Calculated properties

Task: estimate the DFT-PBE result for MgPb (space group #123) (biaxially strained by +3.6% in the (001) plane) (remark: without LO-TO splitting).
Answer: highest Γ-point phonon frequency 137 cm-1

Q: What does DFT-PBEsol give for NaMn7O7F (space group #156) (remark: not the ground state)?
A: The magnetic moment per atom is 2.19 μ_B/atom.

Task: estimate the DFT-PBE result for MgSnSi2O7 (space group #5).
Answer: computed minimum direct band gap 3.347 eV

Task: estimate the DFT-PBEsol result for TiV2NbO8 (space group #6) (biaxially strained by -1% in the (010) plane).
Answer: magnetic moment per atom 0.24 μ_B/atom

Q: What does DFT (LDA) give for W2Re2SSe7 (space group #156) (remark: doubtful: it includes the strain energy of another functional's geometry)?
A: The formation energy from the elements is -0.41 eV atom⁻¹.

Experimentally, AlCu (C2/m) at ambient pressure has a volume of 14.03 Å³/atom (diffraction).
Task: estimate the optB86b-vdW result for AlCu (space group #221) (at a pressure of 6 GPa).
Answer: atomic volume 12.6 Å3/atom

Task: estimate the mBJ result for InGaScAlO6 (space group #8).
Answer: computed minimum direct band gap 4.707 eV

Q: What does DFT-r2SCAN give for Ti2SiGe (space group Pmma) (+2% biaxial strain in the (010) plane)?
A: The atomic volume is 17.7 Å3/atom.

Task: estimate the DFT-PBE result for CsGeIBr2 (space group #123).
Answer: formation energy from the elements -1.11 eV atom⁻¹

Q: What does GFN1-xTB (tight binding) give for wurtzite GaN (space group #186) (under uniaxial strain of +2% in the [1-100] direction, other dimensions fixed)?
A: The energy relative to the unstrained structure is 2.779 meV per atom and the uniaxial normal stress (compression negative) is 3.368 GPa.

When unstrained Fe0.5Co0.5 (Pm-3m) is measured, the saturation moment per atom is 2.42 μB (magnetization).
Task: estimate the DFT-PBEsol result for CoFe (space group Cm) (+2.4% uniaxial strain along [100], other dimensions held).
Answer: magnetic moment per atom 2.17 μ_B/atom

Q: What does DFT-PBEsol give for KV2O5 (space group #59)?
A: The shear modulus (VRH average) is 29.24 GPa, the E_Hill is 71.63 GPa, the largest local magnetic moment (spin contribution) is 0.358 μB, the Poisson's ratio (Hill) is 0.225, the longitudinal acoustic velocity (polycrystalline average) is 5.065 km/s and the polycrystalline shear wave velocity is 3.019 km/s.